V4O4Cl (Pmmn) | r2SCAN+rVV10 | ρ_calc: 4.72 g cm⁻³ | crystal binding energy relative to isolated atoms: 5.84 eV atom⁻¹ | Fermi-level density of states: 0.45 per eV per atom
ceria (CeO2) | r2SCAN+U | V/N: 13 Å^3/atom [expt.: volume 13.18 Å³/atom (298 K, diffraction)]
ErRh4B4 (P4_2/nmc) | GGA-PBE (remark: 4f moments left out) | magnetic moment: 0.0 μ_B/atom [expt.: saturation moment per atom 0.944 μB (saturation moment, printed per Er)]
Fe8Ru3Ir5 (Pm-3m) | r²SCAN | magnetic moment: 0.0 μ_B/atom
HgAl2S4 (I-4) | r²SCAN | ρ_calc: 3.99 g cm⁻³ | energy relative to competing phases: -32 meV per atom | crystal binding energy relative to isolated atoms: 3.77 eV atom⁻¹ [expt.: density 4.11 g/cm³ (tetragonal, chalcopyrite type, X-ray density)]
PbMg2I6 (R-3) | vdW-DF-cx | heat of formation: -0.9 eV atom⁻¹
Mo4CuAs4 (I4/m) | r²SCAN | heat of formation: -0.2 eV atom⁻¹
ordered Hg0.5Zn0.5S (R3m) | r2SCANh | calculated Eg^dir: 1.37 eV | calculated fundamental gap including spin–orbit effects: 1.36 eV | ρ_calc: 6.08 g cm⁻³ | energy relative to competing phases: 49 meV per atom
ordered HgI0.5Br1.5 (Pmc2_1) | r2SCAN+rVV10 | V/N: 34 Å^3/atom
In4Se3 (R-3m) | r²SCAN | ρ_calc: 5.33 g cm⁻³ | energy relative to competing phases: 287 meV per atom | crystal binding energy relative to isolated atoms: 2.75 eV atom⁻¹ | Fermi-level density of states: 0.33 per eV per atom
TbCuGe (P6_3mc) | r²SCAN | V/N: 19 Å^3/atom
MnOs(CN)2 (R-3m) | r²SCAN | V/N: 11 Å^3/atom
SiAs2 (P3) | r2SCAN+rVV10 | V/N: 23 Å^3/atom [expt.: SiAs2 (Pa-3): volume 18.21 Å³/atom (diffraction)]
TlEuCu2O4 (P2/m) | r²SCAN | ρ_calc: 7.12 g cm⁻³ | energy relative to competing phases: 99 meV per atom | crystal binding energy relative to isolated atoms: 4.32 eV atom⁻¹ | Fermi-level density of states: 0.11 per eV per atom
LaMoN3 (R3c) | r²SCAN | B0: 151 GPa
monoclinic Ga2Se3 | HSE | calculated Eg^dir: 2.15 eV [expt.: band gap 1.98 eV (β, 300 K, electrical)]
K2Cd(N3)4 (C2) | r²SCAN | calculated Eg^dir: 3.79 eV
Sr3Zn2Ga4 (P-62m) | r²SCAN | ρ_calc: 4.92 g cm⁻³ | energy relative to competing phases: 21 meV per atom | crystal binding energy relative to isolated atoms: 2.65 eV atom⁻¹ | Fermi-level density of states: 0.62 per eV per atom
LiYSn (Pnma) | r²SCAN | shear modulus of elasticity: 45 GPa | Young's modulus of elasticity: 107 GPa
Tl2C15F2 (P321) | r2SCAN+rVV10 | V/N: 12 Å^3/atom
PtAgIn3Al (P4/nmm) | r²SCAN | calculated Eg: 0.0 eV
orthorhombic CaCl2 (Pnnm) | a fit to the RPA's screening (on r2SCAN's bands) | inverse range of the dielectric screening: 1.28 Å⁻¹
RbNa2AuS2 (Pnnm) | HSE | magnetic moment: 0.0 μ_B/atom
KCr2F7 (Imma) | r2SCAN+U | max. atomic moment: 2.41 μB | μ_0M_s: 0.00 T | E(lowest non-FM order) − E(FM): -6 meV per magnetic atom
Sr7Hg4Cd3 (P4/mmm) | r²SCAN | V/N: 32 Å^3/atom
CaO6 (Fddd) | r²SCAN | V/N: 12 Å^3/atom
CrTiV3N5 (Imm2) | GGA-PBE | ρ_calc: 6.16 g cm⁻³ | energy relative to competing phases: 30 meV per atom | crystal binding energy relative to isolated atoms: 6.31 eV atom⁻¹ | Fermi-level density of states: 0.12 per eV per atom
N2O4 (P-1) | r2SCAN+rVV10 | V/N: 12 Å^3/atom [expt.: N2O4 (P21/c): volume 13.54 Å³/atom (228 K, diffraction)]
CsReI2Cl2 (C2/c) | r²SCAN | max. atomic moment: 2.35 μB | μ_0M_s: 0.00 T | E(lowest non-FM order) − E(FM): -39 meV per magnetic atom
LiAlPoTe (I212121) | DD-r2SCANH with spin-orbit coupling | offset of the lowest direct gap above the band gap computed with DD-r²SCANH: 0.00 eV
CsAu2TaSe4 (P2) | HSE | calculated Eg: 1.8 eV
NaVWO6 (P3), compare: mixture | PBE against the same mixture | ΔE_PBE vs. competing-phase mixture: 54 meV per atom